DFT (r2SCAN) predicts that AgCuAl4 (P4/mmm) has a volume of 17 Å³ per atom. PBEsol+D3(BJ) gives rocksalt lithium hydride a volume of 7 Å³ per atom. Measurements on it find a volume of 8.45 Å³/atom (diffraction). DFT-PBEsol gives PtGe2 (I4/mmm) a volume of 17 Å³ per atom. Experiment gives PtGe2 (Pnnm) a volume of 17.39 Å³/atom (diffraction). DFT-PBEsol gives Ruddlesden–Popper Li2SrNb2O7 (I4/mmm) a volume of 12 Å³ per atom. In the lab, it shows a volume of 11.76 Å³/atom (diffraction). CHGNet 0.3.0 (machine-learned potential) predicts that NiAs-type PtSn (remark: doubtful: it relaxed to a cell whose proportions differ from the given one's by over 8%) has a volume of 21 Å³ per atom. In the lab, PtSn (P63/mmc) shows a volume of 19.81 Å³/atom (diffraction). rigid-ion Morse (force field) predicts that orthorhombic ZrGe2SiO8 (Amm2) has a volume of 10 Å³ per atom. SevenNet-l3i5 (machine-learned potential) predicts that trigonal NbCrCN (P3m1) (+1% biaxial strain parallel to (11-20)) has a volume of 10 Å³ per atom. BLYP predicts that hexagonal In2ZrN2S2 (P-6m2) (at 4 gigapascals) has a volume of 18 Å³ per atom.